{"compound": "HgCu2Bi", "space_group": "Pmmn", "method": "PET-OMat-S (machine-learned potential)", "remark": "without LO-TO splitting", "top optical phonon [cm-1]": 203}
{"compound": "Ti2SSeTe2", "space_group": "P3m1", "system": "-3.6% biaxial strain in the (0001) plane", "method": "r²SCAN+rVV10", "density of states within about 0.2 eV of the Fermi level [states/eV per atom]": 0.430, "energy relative to the unstrained cell [meV/atom]": 24.78, "mean in-plane stress, positive in tension [GPa]": -4.723}
{"compound": "BeZnS2", "space_group": "R3m", "system": "ε_biax = +1.6% in the (0001) plane, all other strains zero", "method": "r²SCAN-L", "energy relative to the unstrained cell [meV/atom]": 4.816, "mean in-plane stress, positive in tension [GPa]": 3.087}
{"compound": "Ge2BiSbSe5", "space_group": "R3m", "method": "HSE12+SOC", "remark": "doubtful: the gap is so narrow that the bands may be crossed or inverted", "computed smallest direct gap [eV]": 0.044}
{"compound": "Sr2CN2BrI", "space_group": "Cm", "method": "r²SCAN", "remark": "without LO-TO splitting", "top optical phonon [cm-1]": 2027}
{"compound": "MnAgZnIn", "space_group": "P4mm", "system": "-1.5% uniaxial strain along [110]", "method": "AM05", "remark": "doubtful", "spin polarisation near the Fermi level [%]": -18.27, "energy relative to the unstrained cell [meV/atom]": 0.919}
{"compound": "TlVF6", "space_group": "R-3m", "system": "at the lattice parameters of TlTaF6", "method": "GW (G0W0@r²SCAN)", "computed band gap [eV]": 6.74}
{"compound": "Au3CuAg2", "space_group": "C2/m", "method": "PET-MAD-S 1.6 (machine-learned potential)", "transverse speed of sound in a polycrystal [km/s]": 1.427, "elastic Debye temperature [K]": 188.0}
{"compound": "Ti3Pt2Au", "space_group": "P4/mmm", "method": "PBEsol", "volume [Å³/atom]": 15.7}
{"compound": "CsRbLi2Br4", "space_group": "Amm2", "method": "DD-RSH-CAM", "computed band gap [eV]": 7.57}
{"compound": "BaSn2Te3", "space_group": "P-3m1", "method": "MS-B86bl", "energy of formation [eV/atom]": -0.74}
{"compound": "B3 AlP", "system": "-0.8% (111) biaxial strain", "method": "PBEsol", "energy relative to the unstrained cell [meV/atom]": 1.561, "mean in-plane stress, positive in tension [GPa]": -1.530}
{"compound": "ScZrGa", "space_group": "I4mm", "method": "HSE06", "lowest optical phonon at the zone centre (negative if imaginary) [cm⁻¹]": 152.1}
{"compound": "ordered PbSe0.75S0.25", "space_group": "Pm-3m", "method": "LDA", "volume [Å³/atom]": 26.9}
{"compound": "V2TiReS8", "space_group": "Pmm2", "method": "optB86b-vdW", "density of states within about 0.4 eV of the Fermi level [states/eV per atom]": 0.301, "spin polarisation near the Fermi level [%]": 23.42, "largest spin moment on one atom [μB]": 0.790}
{"compound": "double perovskite Ba2ZnWO6", "method": "HSE06@PBE", "computed smallest direct gap [eV]": 4.937}
{"compound": "YNiAgZn", "space_group": "R3m", "method": "r²SCAN", "density [g/cm³]": 7.277, "mean distance to the nearest neighbour [Å]": 2.628, "lattice constant a [Å]": 4.295, "lattice constant c [Å]": 13.75, "mean distance from the Ag site to its 10 nearest neighbours [Å]": 2.816}
{"compound": "ordered In0.5Al0.5P0.25As0.75", "space_group": "P3m1", "system": "+1.2% (10-10) biaxial strain", "method": "PET-MAD-S 1.6 (machine-learned potential)", "energy relative to the unstrained cell [meV/atom]": 3.037, "mean in-plane stress, positive in tension [GPa]": 1.550}
{"compound": "Ba3Sr4O7", "space_group": "Immm", "system": "[001] axis strained uniaxially by -3.6%", "method": "PBEsol", "lowest optical phonon at the zone centre (negative if imaginary) [cm⁻¹]": -35.54, "mean electronic relative permittivity": 4.095, "long-wavelength refractive index (mean over directions)": 2.023}
{"compound": "Pb7S5Se2", "space_group": "R3m", "method": "PBEsol", "mean electron mass [m_e]": 0.60}
{"compound": "ordered CuIn0.5Ga0.5TeSe", "space_group": "P1", "method": "PBEsol", "remark": "without LO-TO splitting", "top optical phonon [cm-1]": 224}
{"compound": "In2Te5(I)", "measured": "In2Te5 (C2/c): volume = 35.19 Å³/atom (diffraction)", "method": "PET-MAD-S 1.6+D3(BJ) (machine-learned potential)", "remark": "doubtful", "volume [Å³/atom]": 34.6}
{"compound": "LaPt2Au", "space_group": "P4/mmm", "method": "PBEsol", "bulk modulus [GPa]": 150}
{"compound": "PtSSe", "space_group": "P3m1", "system": "4 GPa", "method": "r²SCAN+D3(BJ)", "remark": "without LO-TO splitting", "top optical phonon [cm-1]": 336}
{"compound": "LiBaF3", "space_group": "Pm-3m", "method": "PET-MAD-S 1.6 (machine-learned potential)", "volume [Å³/atom]": 12.6}
{"compound": "Li2ScMnSe4", "space_group": "P2/m", "method": "PET-OMat-S (machine-learned potential)", "volume [Å³/atom]": 19.9}
{"compound": "HfPt3S8", "space_group": "P-3m1", "method": "LDA", "remark": "doubtful: it relaxed to a cell whose proportions differ from the given one's by over 8%", "volume [Å³/atom]": 17.9}
{"compound": "CuAg2Al3S6", "space_group": "C2", "method": "TM", "computed band gap [eV]": 1.59}
{"compound": "SrOs2O6", "space_group": "P-31m", "system": "+1% (0001) biaxial strain", "method": "LDA", "lowest optical phonon at the zone centre (negative if imaginary) [cm⁻¹]": 98.70}
{"compound": "Li2MgSnSe2Te2", "space_group": "C2", "method": "r²SCAN", "volume [Å³/atom]": 28.9}
{"compound": "KRb3Sr4Bi4", "space_group": "I4mm", "system": "+1.2% biaxial strain in the (001) plane", "method": "HSE06", "computed smallest direct gap [eV]": 1.239, "energy relative to the unstrained cell [meV/atom]": 0.891, "mean in-plane stress, positive in tension [GPa]": 0.243}
{"compound": "TiTa7", "space_group": "P4/mmm", "method": "SOGGA", "density of states within about 0.2 eV of the Fermi level [states/eV per atom]": 1.504}